Simulation summary

Within PBEsol, MoFe3B4 [Pm] is found to have a volume of 8.5 Å³ per atom.
KCdCO3F [P-6m2] was studied in PBEsol, where its volume equals 13.8 Å³ per atom. In the lab, it shows a volume of 14.44 Å³/atom (293 K, diffraction).
Within r²SCAN, Mg3ZnGa2P2N8 [P1] is found to have a volume of 10.9 Å³ per atom.
Within SevenNet-0 (machine-learned potential), WP [I41md] is found to have a volume of 14.6 Å³ per atom. In experiments on WP (Pnma), the volume is 14.39 Å³/atom (diffraction).
Within LDA, BaMgO2 [P4/mmm] is found to have a volume of 15.9 Å³ per atom.
Within r²SCAN, Ba2AgIn7 [P-4m2] is found to have a volume of 29.3 Å³ per atom.
LaCoH6 [R-3m] was studied in PBEsol, where its volume equals 8.0 Å³ per atom.
K2TiN2 [P-3m1] (+2.4% biaxial strain in the (0001) plane) was studied in PET-OMat-S (machine-learned potential), where its volume equals 19.9 Å³ per atom.
Within HSE12, RuPt6Ag3 [P3m1] is found to have a volume of 15.5 Å³ per atom.
Pt7Cu [Fm-3m] was studied in EAM (force field), where its volume equals 14.5 Å³ per atom. Measurements on it find a volume of 14.77 Å³/atom (diffraction).
Within PET-OMat-S (machine-learned potential), Mo2Co3Al [P63/mmc] is found to have a volume of 12.4 Å³ per atom.
Within MS0, Ti2V2C3 [R3m] is found to have a volume of 10.6 Å³ per atom.
Within r²SCAN, Pb3Sn2Se5 [I4/mmm] (+0.5% (001) biaxial strain) is found to have a volume of 28.9 Å³ per atom.
Within rev-vdW-DF2, ordered GaTe0.5Se0.5 [P-3m1] (P-3m1 ordering, 0% unlike pairs) is found to have a volume of 27.8 Å³ per atom.
Within PBEsol, Ta2Ir [I4/mmm] (uniaxially strained by +2% along [001]) is found to have a volume of 16.6 Å³ per atom.
ordered Hf0.25Zr0.25Ti0.5NbGe [Amm2] (uniaxially strained by -1% along [100]) was studied in PBEsol, where its volume equals 17.2 Å³ per atom.